DFT results

In experiments on LiMgP (F-43m), the band gap is 2.3 eV (cubic MgAgAs type (C1b, half-Heusler), powder, 300 K, UV-Vis diffuse reflectance). When half-Heusler LiMgP (F-43m, #216) is calculated with GW (G0W0@PBE), the calculated band gap Eg is 2.38 eV.
We ran DFT (PBEsol) on InBPSb (R3m, #160) and found that its cell volume per atom is 21.5 Å³ per atom.
When CaPd2Ge2 (I4/mmm, #139) is calculated with DFT (PBE), the cell volume per atom is 19.7 Å³ per atom.
When Mo3Ag (Pm-3n, #223) is calculated with PET-OMat-S (machine-learned potential), the K0 is 209 GPa.
As measured, GaP (F-43m) has a volume of 20.24 Å³/atom (diffraction). We ran RPBE on zinc-blende GaP (F-43m) and found that its cell volume per atom is 21.8 Å³ per atom.
We ran RPBE on ordered Sn0.5Ge0.25Si0.25 (P-4m2, #115) and found that its C44 is 38.33 GPa, its Poisson's ratio νH in the Hill approximation is 0.225, its empirically estimated Vickers hardness is 4.725 GPa, its longitudinal wave speed cL in a polycrystal is 4.317 km s⁻¹, its speed of sound (shear waves, polycrystal) is 2.573 km s⁻¹ and its Debye temperature from elastic constants is 273.8 K.
Experimentally, ScPd2Sn (Fm-3m) has a volume of 17.19 Å³/atom (diffraction). We ran DFT (PBEsol) on full-Heusler ScPd2Sn and found that its cell volume per atom is 17.1 Å³ per atom.
When CdPd (P-6m2, #187) is calculated with DFT (r2SCAN) (remark: without LO-TO splitting), the ω_max(Γ) is 197 cm⁻¹.
In the lab, BaO (Fm-3m) shows a band gap of 4.0 eV (rocksalt). We ran PBE+D3(BJ) on rock-salt BaO (Fm-3m) and found that its calculated band gap Eg is 2.01 eV.
Measurements on NbP (I41md) at ambient pressure find a bulk modulus of 207 GPa (synchrotron XRD in a diamond anvil cell). When niobium phosphide (NbP) (I41md, #109) (at 3 GPa) is calculated with PET-OMAD-S (machine-learned potential), the K0 is 190 GPa.
When AuCu3-type YPt3 (+2% biaxial (001) strain at constant perpendicular cell length) is calculated with DFT (PBEsol), the nearest-neighbor distance averaged over all atoms is 2.901 Å, the minimum distance from Pt to its nearest neighbors is 2.901 Å and the longest Pt bond length in the first coordination shell is 2.930 Å.
Measurements on CuInSe2 (I-42d) find a band gap of 1.0 eV. We ran DFT (PBE) on chalcopyrite copper indium diselenide (I-42d, #122) and found that its calculated band gap Eg is 0.00 eV.
In experiments on unstrained AuZn (Pm-3m), the volume is 15.48 Å³/atom (diffraction). We ran DFT (PBE) on B2 AuZn (Pm-3m) (-0.5% uniaxial strain along [111]) and found that its cell volume per atom is 16.2 Å³ per atom.
We ran DFT (PBEsol) on scheelite-type NaO4I (I41/a) and found that its C33 is 49.62 GPa, its C44 is 13.95 GPa, its Poisson's ratio νH in the Hill approximation is 0.281, its longitudinal wave speed cL in a polycrystal is 3.497 km s⁻¹, its speed of sound (shear waves, polycrystal) is 1.930 km s⁻¹ and its Debye temperature from elastic constants is 265.4 K.
We ran DFT (PBEsol) on L12 Pt3In (-1.5% biaxial (001) strain at constant perpendicular cell length) and found that its nearest-neighbor distance averaged over all atoms is 2.781 Å, its minimum distance from In to its nearest neighbors is 2.781 Å and its longest In bond length in the first coordination shell is 2.802 Å.
When LiCl (Fm-3m) is measured, the shear modulus is 20.04 GPa (rock salt, 300 K, Hill average of measured single-crystal constants, ultrasonic pulse), the Young's modulus is 47.97 GPa (NaCl structure, polycrystal, 298 K, Voigt-Reuss-Hill average of single-crystal constants, from single-crystal elastic constants), the C11 is 49.4 GPa (single crystal, 300 K), the C12 is 22.8 GPa (single crystal, 300 K), the C44 is 24.89 GPa (NaCl type, single crystal, 299 K) and the Poisson's ratio is 0.245 (298 K). When B1 lithium chloride is calculated with DFT (PBEsol), the Hill-averaged shear modulus GH is 23.71 GPa, the Hill-averaged Young's modulus is 58.07 GPa, the C11 is 63.48 GPa, the C12 is 20.95 GPa, the C44 is 25.50 GPa and the Poisson's ratio νH in the Hill approximation is 0.225.
When Mg3Sn2S2 (R-3m, #166) is calculated with DFT (r2SCAN), the density of electronic states g(E) within roughly 0.2 eV on either side of the Fermi level is 0.345 states/eV per atom, the C11 is 48.08 GPa, the C12 is 26.49 GPa, the C13 is 28.34 GPa, the C33 is 85.47 GPa and the C44 is 3.43 GPa.
We ran PET-OMAD-S (machine-learned potential) on B4Sb3P (P-43m, #215) and found that its K0 is 115 GPa.
Experiment gives Ag (Fm-3m) a Poisson's ratio of 0.37 (fcc, 298 K), a longitudinal speed of sound of 3600 m/s (typical value), a transverse speed of sound of 1610 m/s, or 1.61 km/s (298 K) and a Debye temperature of 220 K (approximate, rounded value). We ran DFT (PBEsol) on silver (Ag) (Fm-3m, #225) and found that its Poisson's ratio νH in the Hill approximation is 0.365, its longitudinal wave speed cL in a polycrystal is 3.917 km s⁻¹, its speed of sound (shear waves, polycrystal) is 1.806 km s⁻¹ and its Debye temperature from elastic constants is 237.3 K.
When TiAgAl2 (P3m1, #156) is calculated with DFT-LDA, the density of electronic states g(E) within roughly 0.2 eV on either side of the Fermi level is 0.899 states/eV per atom, the average Fermi velocity is 2.440 10⁵ m/s, the direction-averaged Drude plasma frequency is 3.902 eV, the in-plane Drude plasma frequency is 4.051 eV, the intraband plasma energy for polarisation parallel to the c axis is 3.586 eV and the ⟨ρλ⟩ (orientational average) is 10.86 10⁻¹⁶ Ω m².
Experimentally, CaO (NaCl structure, Fm-3m) at ambient pressure has a smallest direct gap of 6.88 eV (2 K, at X). When rock-salt calcium oxide (Fm-3m, #225) (at 4 GPa) is calculated with GW (G0W0@PBE), the calculated Eg^dir is 6.360 eV.
Experiment gives LaAgSb2 (tetragonal ZrCuSi2-type, P4/nmm) at ambient pressure a = 4.391, c = 10.848 Å (powder XRD). When LaAgSb2 (P4/nmm) (at 4 GPa) is calculated with DFT (PBEsol), the a is 4.324 Å, the unit-cell parameter c is 10.37 Å, the ρ_calc is 8.401 g/cc, the nearest-neighbor distance averaged over all atoms is 2.967 Å, the minimum distance from Ag to its nearest neighbors is 2.816 Å and the longest Ag bond length in the first coordination shell is 3.058 Å.
In experiments on GeTe (Fm-3m), the volume is 27.16 Å³/atom (diffraction). When α-germanium telluride (R3m, #160) is calculated with PET-OMat-S (machine-learned potential), the cell volume per atom is 28.4 Å³ per atom.
We ran DFT (r2SCAN) on osmium (Os) (P63/mmc, #194) (at 3 GPa) and found that its ρ0λ within the basal plane is 6.479 10⁻¹⁶ Ω m² and its ρ0 × λ (∥ c) is 4.322 10⁻¹⁶ Ω m².
Measurements on BeO (P63mc) at ambient pressure find a C44 of 147.7 GPa (single crystal, 300 K) and a longitudinal speed of sound of 11910 m/s (porosity 0.006). Measurements on BeO (bromellite, P63mc) at ambient pressure find a C33 of 494 GPa (298 K) and a transverse speed of sound of 7.345 km/s (polycrystal, 298 K, ultrasonic interferometry). Measurements on BeO (hexagonal, P63mc) at ambient pressure find a C13 of 88.5 GPa and a Poisson's ratio of 0.26 (ceramic, 99.5% pure). When wurtzite BeO (P63mc) (at 6 GPa) is calculated with DFT (PBEsol), the C13 is 105.5 GPa, the C33 is 509.3 GPa, the C44 is 140.5 GPa, the Poisson's ratio νH in the Hill approximation is 0.228, the longitudinal wave speed cL in a polycrystal is 12.07 km s⁻¹ and the speed of sound (shear waves, polycrystal) is 7.163 km s⁻¹.
As measured, unstrained LiAlSi (F-43m) has a volume of 17.38 Å³/atom (diffraction). We ran PBEsol+D3(BJ) on half-Heusler LiAlSi (under biaxial strain of -2% in the (110) plane) and found that its cell volume per atom is 16.0 Å³ per atom.
As measured, KYS2 (R-3m) has a band gap of 4.01 eV (doped, band edge in photoluminescence excitation). When KYS2 (R-3m, #166) (at 2 GPa) is calculated with DFT (r2SCAN), the calculated band gap Eg is 2.68 eV.
We ran DFT (PBEsol) on bct tin (I4/mmm, #139) and found that its density of electronic states g(E) within roughly 0.2 eV on either side of the Fermi level is 0.518 states/eV per atom, its average Fermi velocity is 15.53 10⁵ m/s, its C11 is 66.39 GPa, its C12 is 50.04 GPa, its C13 is 53.89 GPa and its C33 is 49.52 GPa.
When Zr2N2S (P-3m1, #164) (+2% biaxial (0001) strain at constant perpendicular cell length) is calculated with DFT (PBEsol), the harmonic average of the effective mass of holes over crystal directions is 0.432 m0, the E_strain is 14.44 meV atom⁻¹ and the average in-plane normal stress (+ tensile, − compressive) is 7.779 GPa.
As measured, Mg (P63/mmc) has a volume of 23.79 Å³/atom (diffraction). When hcp magnesium (P63/mmc, #194) is calculated with PBE+D3, the cell volume per atom is 22.7 Å³ per atom.
We ran DFT (PBE) on TaSiC2 (P-4m2, #115) and found that its density of electronic states g(E) within roughly 0.2 eV on either side of the Fermi level is 0.526 states/eV per atom and its average Fermi velocity is 4.040 10⁵ m/s.
We ran DFT (PBEsol) on WAlN2 (P3m1, #156) and found that its cell volume per atom is 11.0 Å³ per atom.